Simulation summary

1. orthorhombic AlMgRbF₆ (Imma): r2SCAN meta-GGA mass density 3.37 g/cm^3, formation energy with respect to competing phases -20 meV atom⁻¹, cohesive energy per atom 4.99 eV/atom
2. hexagonal In₂CaAs₂ (P6₃/mmc): r²SCAN+rVV10 mass density 5.27 g/cm^3, formation energy with respect to competing phases -52 meV atom⁻¹, cohesive energy per atom 3.50 eV/atom
3. orthorhombic Nb₃Cr₄Fe₃O₂₀ (Cmmm), element: Li: r²SCAN+U mean binding energy of lithium in the interstices 3.11 eV/atom, average Li intercalation voltage 3.11 V, relative volume change on filling with lithium 6.9 %, lithium uptake in atoms per formula unit 4, energy above competing phases after full Li insertion 113 meV atom⁻¹
4. monoclinic Hg₂As₃Cl (C2/c): r²SCAN+rVV10 total magnetic moment per atom 0.0 μB/atom
5. orthorhombic SnRuLa (Pnma): r2SCAN meta-GGA volume 24 Å3/atom
6. HfZrNb2Te2 (P4mm): DFT (PBE) volume 24 Å3/atom
7. Föppl-structure Li₂O₂: HSE06 hybrid DFT computed lowest direct bandgap 4.44 eV; vs experiment: optical gap = 3.0 eV (powder, 295 K, UV/Vis diffuse reflectance)
8. hexagonal GaSrSiH (P6₃mc): HSE06 hybrid DFT computed bandgap energy 0.4 eV
9. monoclinic Ca₂H₁₃B₃ (Pm): HSE06 hybrid DFT computed bandgap energy 4.8 eV
10. orthorhombic SnCdSeBr₂ (Cmcm): r²SCAN+rVV10 mass density 5.53 g/cm^3, formation energy with respect to competing phases 9 meV atom⁻¹, cohesive energy per atom 2.90 eV/atom
11. LiB3O5 (P212121): r2SCAN meta-GGA volume 7 Å3/atom; vs experiment: LiB3O5 (Pna21): volume = 9.02 Å³/atom (148 K, diffraction)
12. VWPt2 (Pmm2): r2SCAN meta-GGA mass density 17.69 g/cm^3, cohesive energy per atom 6.43 eV/atom
13. NiAsSe (P213): DFT (PBEsol) logarithmic average phonon frequency ω_log 18.5 meV, electron–phonon coupling constant times mean square phonon energy 118 meV²
14. monoclinic Hg₄Se₃S (Pm): optB86b-vdW mass density 8.32 g/cm^3, formation energy with respect to competing phases 43 meV atom⁻¹
15. trigonal PtLi₂I₆ (P-31m): HSE06 hybrid DFT computed bandgap energy 1.1 eV
16. rhombohedral SnP₂Se₃S₃ (R3): HSE06 hybrid DFT computed bandgap energy 1.4 eV